monoclinic Mg₄TaN₄ (C2)
functional: r²SCAN
atomic volume: 11.8 Å^3/atom

triclinic SrCrTiO₆ (P1̄), treated as non-magnetic
functional: r²SCAN
atomic volume: 13.8 Å^3/atom

trigonal CrZrSe₃F (P3̄m1)
functional: r²SCAN+rVV10
atomic volume: 21.5 Å^3/atom

triclinic Be₂Al₆O₁₁ (P1̄)
functional: r²SCAN
atomic volume: 8.3 Å^3/atom

NaScGaZr2N5 (R3m)
functional: r²SCAN
atomic volume: 12.3 Å^3/atom

cubic CuV₂Se₄ (Fd3̄m)
functional: r²SCAN+rVV10
atomic volume: 19.8 Å^3/atom

Rh3F4 (P-3)
functional: r²SCAN
atomic volume: 12.2 Å^3/atom

β-manganese monoboride
functional: r²SCAN
atomic volume: 8.3 Å^3/atom
experiment: volume = 8.58 Å³/atom (diffraction)

rhombohedral B₂₄As₃P (R3m)
functional: r²SCAN+rVV10
atomic volume: 9.1 Å^3/atom

monoclinic BaCu₂S₂ (P2₁/c)
functional: r²SCAN
atomic volume: 22.3 Å^3/atom
experiment: BaCu2S2 (Pnma): volume = 19.51 Å³/atom (diffraction)

wurtzite ZnO (P63mc), no spin
functional: r²SCAN+rVV10
atomic volume: 11.7 Å^3/atom
experiment: ZnO (P63mc): volume = 11.80 Å³/atom (diffraction)

Ni2SnO5 (Cc)
functional: r²SCAN+U+rVV10
atomic volume: 10.3 Å^3/atom

AlF3 (P41212)
functional: r²SCAN
atomic volume: 12.4 Å^3/atom
experiment: AlF3 (R-3c): volume = 10.92 Å³/atom (diffraction)

PdC (Cmcm)
functional: r²SCAN+rVV10
atomic volume: 11.9 Å^3/atom

V5Si3 (P63/mcm)
functional: r²SCAN
atomic volume: 13.1 Å^3/atom
experiment: V5Si3 (I4/mcm): volume = 13.21 Å³/atom (diffraction)

monoclinic CoGeMo₂Se₆ (Pm)
functional: r²SCAN+rVV10
atomic volume: 20.1 Å^3/atom

rhombohedral Bi₂CrMoO₆ (R3)
functional: r²SCAN
atomic volume: 12.6 Å^3/atom

monoclinic Cu₂HfO₅ (C2/m)
functional: r²SCAN
atomic volume: 11.8 Å^3/atom

tetragonal Pt₃Si (I4/mcm)
functional: r²SCAN
atomic volume: 14.7 Å^3/atom

triclinic LaMnAlO₄ (P1)
functional: r²SCAN+U
atomic volume: 11.3 Å^3/atom

triclinic Au₂ScRuO₆ (P1)
functional: r²SCAN
atomic volume: 13.2 Å^3/atom

monoclinic BaFeTe₃ (P2₁/c)
functional: r²SCAN
atomic volume: 33.0 Å^3/atom

orthorhombic MgMn₂MoO₆ (Ibca)
functional: r²SCAN+U
atomic volume: 11.1 Å^3/atom

monoclinic CoZr₃S₆ (Cm)
functional: r²SCAN
atomic volume: 20.6 Å^3/atom

monoclinic lanthanum cobaltite (C2/c)
functional: HSE
atomic volume: 11.3 Å^3/atom
experiment: volume = 11.11 Å³/atom (diffraction)

cubic CrMn (Pm3̄m)
functional: r²SCAN
atomic volume: 14.1 Å^3/atom

tetragonal Y₂AgCuO₄ (I4/mmm)
functional: r²SCAN
atomic volume: 14.1 Å^3/atom

Cu5FeGa2Rh4O13 (P-6m2)
functional: r²SCAN+U
atomic volume: 11.4 Å^3/atom

monoclinic Lu₂MgTaO₅N (Pc)
functional: r²SCANh
atomic volume: 11.5 Å^3/atom

SrTi2H6 (R-3m)
functional: r²SCAN
atomic volume: 9.5 Å^3/atom

monoclinic Y₂FeS₅ (P2₁)
functional: r²SCAN+rVV10
atomic volume: 18.9 Å^3/atom

tetragonal Cr₂Si (I4/mmm)
functional: r²SCAN
atomic volume: 11.7 Å^3/atom